1. SiC (I212121): PET-OMat-S (machine-learned potential) elastic-constant Debye temperature TD 899.5 K [measured: SiC (3C, F-43m): Debye temperature = 1200 K (quoted as acoustic-phonon Debye temperature, approximate)]
2. In5Te3S2 (I4/mmm), uniaxially strained by -4.5% along [100]: PET-MAD-S 1.6 (machine-learned potential) ΔE vs. the undeformed cell 9.822 meV/atom, longitudinal stress in uniaxial tension (+) or compression (−) -2.543 GPa
3. C (Fmmm), +1% uniaxial strain along [100]: GFN1-xTB (tight binding) (remark: without LO-TO splitting) top zone-centre optical mode 1484 1/cm [measured: C (Fmmm): highest zone-centre phonon = 1584 cm⁻¹ (nanostructure, Raman)]
4. Fe2BiLaO6 (R3), +1.6% (0001) biaxial strain, out-of-plane dimension fixed: hybrid DFT (HSE06) calculated band gap Eg 2.56 eV [measured: unstrained Fe2BiLaO6 (orthorhombic perovskite, Pnma): band gap = 2.17 eV (ceramic, UV-Vis-NIR diffuse reflectance)]
5. TiSSe (P-6m2), ordering with P-6m2 symmetry, 0% of pairs unlike: PBE+D3(BJ) calculated band gap Eg 0.00 eV
6. InMo6Se8 Chevrel phase, +2% (0001) biaxial strain: DFT (PBEsol) cell length a 9.619 angstrom, cell parameter along the c axis 11.77 angstrom, D_calc 6.983 g cm⁻³, nearest-neighbor distance averaged over all atoms 2.546 angstrom, shortest Se–neighbor distance in the first coordination shell 2.500 angstrom, d_max from Se to its first coordination shell 2.712 angstrom
7. GeSi5C6 (P3m1), in the SnSi5C6 lattice: GFN1-xTB (tight binding) hole conductivity effective mass (directional harmonic mean) 0.945 m_e
8. Ti3Pb (P63/mmc), +3.6% biaxial strain in the (0001) plane: RPBE average volume per atom 20.2 Å³ per atom
9. Al2GaAsSb2 (P3m1), -2.25% (0001) biaxial strain: SevenNet-0 (machine-learned potential) average volume per atom 27.0 Å³ per atom
10. Al2TeSe (R3m): DFT-LDA (remark: doubtful) CBM effective mass 0.37 m_e
11. WCr3O12 (Pm): rev-vdW-DF2 average volume per atom 12.0 Å³ per atom
12. Sn2CdPb3S6 (Cmmm), +1.5% (100) biaxial strain, out-of-plane dimension fixed: DFT (PBEsol) ΔE vs. the undeformed cell 4.890 meV/atom, ⟨σ∥⟩ (tension positive) 2.174 GPa
13. BiPb (P4/mmm): WC calculated band gap Eg 0.00 eV
14. MoH (P42/mmc): DFT (PBEsol) D_calc 8.700 g cm⁻³, nearest-neighbor distance averaged over all atoms 1.819 angstrom, cell length a 2.935 angstrom, cell parameter along the c axis 4.296 angstrom, average nearest-neighbor distance at the 4-coordinate Mo site 1.819 angstrom
15. Sr2SCl2 (Ibam): MACE-MPA-0 (machine-learned potential) (remark: without LO-TO splitting) top zone-centre optical mode 274 1/cm
16. Ca2SbTaO6 (I4/m): MACE-MPA-0 (machine-learned potential) (remark: without LO-TO splitting) top zone-centre optical mode 771 1/cm